First-principles data

| formula | symmetry | observed | functional | atomic volume [Å³/atom] |
|---|---|---|---|---|
| SrCa$_{5}$Ir$_{2}$O$_{12}$ | P1, triclinic | - | MACE-MPA-0 (machine-learned potential) | 15 |
| Ni$_{2}$InSnBi$_{2}$ | P4$_{2}$/mcm, tetragonal | - | PET-OMat-S (machine-learned potential) | 23 |
| ZrSnS$_{4}$ | P2$_{1}$/m, monoclinic | - | rVV10 | 24 |
| Cu$_{6}$Pd$_{2}$Sn$_{3}$ | C2/m, monoclinic | - | HSE06 hybrid DFT | 15 |
| Bi$_{4}$Se$_{4}$ICl$_{3}$ | Pm, monoclinic | - | DFT (PBEsol) | 30 |
| MgZn$_{2}$O$_{3}$ | Cc, monoclinic | - | HSE06 hybrid DFT | 12 |
| Hf$_{4}$CoP | P4/mcc, tetragonal | - | DFT (PBEsol) | 17 |
| Sn2GeTe4 | C2/m | - | HSE06 hybrid DFT | 31 |
| Cd$_{3}$Zn$_{2}$Se$_{2}$Te$_{3}$ | R3m, rhombohedral | - | Stillinger-Weber (force field) | 29 |
| NiAg$_{7}$Au$_{4}$In$_{4}$ | P$\bar{4}$3m, cubic | - | r2SCAN meta-GGA | 18 |
| SrAuIn$_{3}$ | Fmm2, orthorhombic | - | DFT (PBEsol) | 26 |
| La$_{5}$TlSe$_{4}$ | I4/m, tetragonal | - | DFT (PBEsol) | 29 |
| Hf$_{4}$ON$_{4}$ | I4/m, tetragonal | - | r2SCAN meta-GGA | 12 |
| CuAgSi$_{4}$P$_{6}$ | Cm, monoclinic | - | r²SCAN+D4 | 18 |
| CaNi$_{2}$O$_{5}$ | Pmmn, orthorhombic | - | PET-OMat-S (machine-learned potential) | 14 |
| TiZr$_{4}$In | P2/m, monoclinic | - | DFT (PBEsol) | 21 |
| Ti3Ir2NiGa3 | P-62m | - | MACE-MPA-0 (machine-learned potential) | 15 |
| ZrSnSSe$_{3}$ | Pmn2$_{1}$, orthorhombic | - | r²SCAN+D3(BJ) | 26 |
| La4HfTi2O12 | R-3 | - | r2SCAN meta-GGA | 13 |
| CsIBr | Cm, monoclinic | - | CAM-B3LYP | 58 |
| Na$_{2}$RaSnSe$_{4}$ | I$\bar{4}$2m, tetragonal | - | MS-PBEl | 32 |
| Y4BiTe3 | Cmmm | - | DFT (PBEsol) | 29 |
| W$_{2}$Mo$_{2}$NbCrC$_{6}$ | Cm, monoclinic | - | SevenNet-l3i5 (machine-learned potential) | 10 |
| Rb2ZrSb2 | Ibam | - | DFT (PBEsol) | 42 |
| In$_{2}$Ga$_{4}$Te$_{3}$S$_{3}$ | Cm, monoclinic | - | rVV10 | 28 |
| MoFe$_{4}$ | I4/mmm, tetragonal | - | EAM (force field) | 12 |
| Ti5ReMo2 | Pmm2 | - | PET-OMAD-S (machine-learned potential) | 16 |
| Sc2ZrTi3Nb2C8 | C2/m | - | r²SCAN+rVV10 | 11 |
| Ti$_{2}$RuRhCo$_{2}$Al$_{2}$ | P$\bar{4}$m2, tetragonal | - | DFT (PBEsol) | 13 |
| Hf4InGaC2 | C2/m | - | DFT (PBEsol) | 17 |
| LaSb$_{2}$O$_{4}$Br | P4/mmm, tetragonal | - | DFT (PBEsol) | 17 |
| PdS (palladium(II) sulfide) | P6$_{3}$/mmc, hexagonal | PdS (P42/m): volume 17.08 Å³/atom (diffraction) | PET-OMAD-S (machine-learned potential) | 16 |